Calculated properties

## Ag6ZnSn2 in Immm
DFT-PBEsol results
volume: 18.7 Å^3/atom

## arsenic in Imma
r2SCAN+D3(BJ) results
volume: 21.2 Å^3/atom
measured: As (R-3m): volume = 21.30 Å³/atom (4 K, diffraction)

## manganese metal in P6/mmm
PET-OMat-S (machine-learned potential) results
volume: 10.8 Å^3/atom
measured: Mn (I-43m): volume = 12.21 Å³/atom (298 K, diffraction)

## BaBrI in P6̄2m
r2SCAN-L results
volume: 37.2 Å^3/atom

## Mo₈Co₅Ir₃ in Fmm2
DFT-PBEsol results
volume: 13.3 Å^3/atom

## half-Heusler ZrNiGe
r2SCAN+rVV10 results
volume: 16.6 Å^3/atom

## BiSbSTe₂ in Cm
PET-OMat-S+D3(BJ) (machine-learned potential) results
volume: 29.9 Å^3/atom

## germanium in I4/mmm
PET-MAD-S 1.6 (machine-learned potential) results
volume: 24.4 Å^3/atom
measured: Ge (Fd-3m): volume = 22.64 Å³/atom (298 K, diffraction)